Calculated properties

Formula	Space group	Method	Remark	Result	observed
Gd2CuO4	I4/mmm	HSEsol	-	computed band gap 2.4 eV	optical gap 1.36 eV
GdIr2	Fd-3m	PBE0	-	heat of formation -0.8 eV per atom	formation enthalpy -210 kJ/mol (powder, direct synthesis calorimetry)
orthorhombic Ruddlesden–Popper La₄Ni₃O₁₀	Cmce, No. 64	rev-vdW-DF2	in its own antiferromagnetic order	magnetic moment per atom 0.0 μB per atom	-
half-Heusler ZrCoSb	-	B3LYP	-	polycrystalline shear modulus G 79.0 GPa; polycrystalline Young's modulus E 199 GPa; isotropic Poisson ratio ν 0.257; elastic stiffness constant C11 268 GPa; elastic stiffness constant C12 70.6 GPa; elastic stiffness constant C13 70.6 GPa	Young's modulus 207 GPa (half-Heusler, polycrystal, PEM)
orthorhombic Co₂Si	-	vdW-DF-cx	-	V/N 10 Å³/atom	volume 10.89 Å³/atom (diffraction)
C15 NbCo₂	Fd-3m, No. 227	MS2	-	V/N 13 Å³/atom	volume 12.95 Å³/atom (diffraction)
hexagonal close-packed Zn	-	BLYP	it relaxed far from the starting structure	bulk modulus K 35 GPa	bulk modulus 69.4 GPa
Al11 Na1 O17	P6₃/mmc, No. 194	revPBE+D3	-	elastic stiffness constant C33 255 GPa; elastic stiffness constant C44 37.4 GPa; elastic stiffness constant C66 98.4 GPa	C33 230 GPa (beta alumina, single crystal, optical interferometry), C44 45 GPa (beta alumina, single crystal, optical interferometry), C66 108 GPa (beta alumina, single crystal, optical interferometry)
Ag1 I2 O8 V1	Pccn, No. 56	r2SCANh	-	computed band gap 2.5 eV	-
beta-UO₃	P2₁, No. 4	B3LYP	-	V/N 16 Å³/atom	UO3 (Pm-3m): volume 18.06 Å³/atom (diffraction)
B3 Cs1 Ge1 O7	Pna2₁, No. 33	DFT-PBE	-	length of lattice vector a 9.703 Å; b-axis length 10.236 Å; cell length c 7.084 Å	a = 9.542, b = 9.823, c = 7.009 Å (293 K, diffraction, on the paper's own axes)
BaMnF4	Cmc21	r2SCANh	-	polycrystalline shear modulus G 24.2 GPa; polycrystalline Young's modulus E 63.9 GPa; isotropic Poisson ratio ν 0.320; elastic stiffness constant C11 145 GPa; elastic stiffness constant C12 40.9 GPa; elastic stiffness constant C13 61.0 GPa	-
Bi2 Mn1 Te4	R-3m, No. 166	optB86b-vdW	-	bulk modulus K 33 GPa	-
CeS	Fm-3m	r2SCAN+rVV10	-	V/N 24 Å³/atom	volume 24.11 Å³/atom (diffraction)
pyrochlore La₂Hf₂O₇	Fd-3m, No. 227	DFT-PBEsol	without LO-TO splitting	highest phonon wavenumber at q = 0 (without LO–TO splitting) 747 1/cm	highest zone-centre phonon 755 cm⁻¹ (pyrochlore, powder, highest Raman-active mode, F2g, Raman spectroscopy)
Na2Ti3O7	P21/m	DFT-r2SCAN	-	heat of formation -3.0 eV per atom	formation enthalpy -850 kcal/mol (298 K)